Simulation summary

PBE run on SnSi2O6 [#5] finished: computed bandgap energy = 3.3 eV
PBE run on Sn3In2Au3 [#6] finished: unit-cell edge length a = 6.832 Å, b = 3.957 Å, lattice parameter c = 7.597 Å, calculated density = 9.774 g/cm³, mean nearest-neighbor separation = 2.871 Å, lattice parameter β (conventional cell) = 103.2 degrees
mBJ run on ZnMg2O3 [#164], +3% uniaxial strain along [0001], other dimensions held finished: computed bandgap energy = 4.6 eV
r²SCAN+rVV10 run on Al5BN6 [#156], at 7.5 GPa finished: electron effective mass m* = 0.38 mₑ
MACE-MPA-0 (machine-learned potential) run on L12 Ni3Fe [#221] finished: VRH shear modulus G = 103.2 GPa, Young's modulus E in the Hill approximation = 266.5 GPa, C11 = 307.8 GPa, C12 = 164.3 GPa, C44 = 131.7 GPa [expt.: C11 246 GPa (298 K), C12 148 GPa (298 K), C44 123 GPa (rectangular parallelepiped resonance)]
rVV10 run on ZrHf3S8 [#164] finished: volume = 23 Å3/atom
PBEsol run on MgCd2ZnO4 [P3m1], -1.5% biaxial strain in the (0001) plane finished: volume = 14 Å3/atom
PBEsol run on AlGaLi2O4 [#12], -3% biaxial strain in the (010) plane finished: unit-cell edge length a = 9.394 Å, b = 2.893 Å, lattice parameter c = 4.815 Å, calculated density = 4.496 g/cm³, mean nearest-neighbor separation = 1.939 Å, distance from lithium to the closest atom in its first coordination shell = 2.017 Å
PBE run on CoFeLi2P2 [#115], +1% biaxial strain in the (001) plane, other dimensions held finished: strain energy Es = 1.903 meV per atom, ⟨σ∥⟩ (tension positive) = 2.493 GPa
PBE run on Al2YScO6 [#123] finished: computed direct band gap = 2.535 eV
PBE run on Al2SeS, sheet (remark: without LO-TO splitting) finished: maximum zone-center phonon frequency (no LO-TO splitting) = 478 cm^-1
SevenNet-0 (machine-learned potential) run on ZnCa3Se4 [#221] finished: E_form = -1.6 eV per atom
GW (G0W0 from PBE) run on ZrSnO4 [Cmmm] finished: computed direct band gap = 3.895 eV
PBE run on ZrTiO4 [P21212], -1.5% biaxial strain in the (010) plane, other dimensions held finished: low-frequency dielectric constant = 63 [expt.: unstrained ZrTiO4 (Pbcn): static permittivity 39 (ceramic)]
SevenNet-0 (machine-learned potential) run on low cristobalite (silicon dioxide), -1% uniaxial strain along [001] finished: frequency of the lowest Γ-point optical mode (negative values denote imaginary frequencies) = 36.40 cm^-1
LDA run on wurtzite aluminum nitride [#186], +1.6% biaxial strain in the (10-10) plane finished: frequency of the lowest Γ-point optical mode (negative values denote imaginary frequencies) = 236.1 cm^-1, mean electronic dielectric constant ε∞ = 4.465 [expt.: unstrained AlN (P63mc): electronic permittivity 4.6]
SevenNet-0 (machine-learned potential) run on anatase-type ZrO2 [I41/amd] finished: volume = 15 Å3/atom [expt.: ZrO2 (P21/c): volume 11.73 Å³/atom (298 K, diffraction)]
r²SCAN run on AgIn2 [Fm-3m] finished: volume = 24 Å3/atom [expt.: AgIn2 (I4/mcm): volume 22.17 Å³/atom (diffraction)]
PBE+D3(BJ) run on ScAgOSe [#25] finished: calculated density = 3.966 g/cm³, mean nearest-neighbor separation = 2.227 Å, unit-cell edge length a = 3.177 Å, b = 4.913 Å, lattice parameter c = 6.646 Å, mean Sc-site bond distance (CN = 2) = 1.895 Å
revPBE run on InScO3 [#155], +2% biaxial strain in the (0001) plane, other dimensions held (remark: doubtful) finished: directional harmonic mean hole mass ⟨1/mh*⟩⁻¹ = 1.528 mₑ
PET-OMAD-S (machine-learned potential) run on InGaPSb [Pmm2] finished: volume = 27 Å3/atom
PBE run on Al4YPr [#216] finished: volume = 21 Å3/atom
GFN1-xTB (tight binding) run on In2Ga3AlP6 [Cm] finished: volume = 21 Å3/atom
r²SCAN run on BaCaNb2O6 [P4/mmm], -3% biaxial strain in the (001) plane finished: density of states within about 0.2 eV of the Fermi energy = 0.239 states/eV per atom
PBEsol run on SnGe2SiO8 [#6], -1.5% uniaxial strain along [010] finished: electron effective mass m* = 0.27 mₑ
PBE+D3(BJ) run on ZnAl2SnO6 [P-3m1], -1% biaxial strain in the (0001) plane finished: frequency of the lowest Γ-point optical mode (negative values denote imaginary frequencies) = 46.21 cm^-1
PBE run on TaSe2, sheet finished: DOS at the Fermi level = 0.651 states/eV per atom
CHGNet 0.3.0 (machine-learned potential) run on rock-salt CrN [Fm-3m] (remark: not the ground state) finished: compression modulus = 162 GPa [expt.: bulk modulus 257 GPa (powder, 300 K, synchrotron X-ray diffraction in a large-volume press)]
PBE run on CdLaLi2 [#225], on the lattice of Li2LaIn finished: density of states within about 0.2 eV of the Fermi energy = 1.157 states/eV per atom, ⟨vF⟩ = 2.609 10⁵ m/s, VRH shear modulus G = 9.86 GPa, Young's modulus E in the Hill approximation = 27.13 GPa, C11 = 50.37 GPa, C12 = 29.32 GPa
PBE+D3(BJ) run on AlGa4As5 [#160] finished: computed bandgap energy = 0.6 eV [expt.: Al0.2Ga0.8As (alloy, F-43m): band gap 1.7 eV (film, host layers of quantum well solar cell)]
r²SCAN run on Al3Sc2CuO8 [#1] (remark: doubtful) finished: directional harmonic mean hole mass ⟨1/mh*⟩⁻¹ = 6.553 mₑ
PBEsol run on Ge7S3Se4 [R3m], R3m order with 43% unlike pairs finished: calculated density = 5.248 g/cm³, mean nearest-neighbor separation = 2.613 Å, unit-cell edge length a = 3.852 Å, lattice parameter c = 67.99 Å